Calculated properties

compound	symmetry	functional	shear modulus [GPa]	Young's modulus [GPa]	experimental value
N$_6$RbSc$_2$Ti$_3$	P6$_3$/mmc, hexagonal	r2SCAN meta-GGA	117	291	-
Al$_3$O$_6$Ru	R-3c, rhombohedral	r2SCAN meta-GGA	144	365	-
π-SSn	-	r2SCAN+rVV10	17	42	SSn (Pnma): shear modulus = 23.1 GPa (at room temperature, from the speeds of sound, on a sintered polycrystal), Young's modulus = 39.6 GPa (ultrasonic pulse echo)
SrCuO2	Cmcm	r2SCAN+U+rVV10	49	127	-
Hg$_2$N$_7$Zr$_8$	P-3m1, trigonal	r2SCAN meta-GGA	97	249	-
CaCs$_7$F$_{23}$Te$_5$	P-1, triclinic	r2SCAN+rVV10	6	17	-
AlN$_3$Sc$_4$	P6$_3$/mmc, hexagonal	r2SCAN meta-GGA	112	267	-
ScCo2Si	Fm-3m	r2SCAN meta-GGA	100	250	-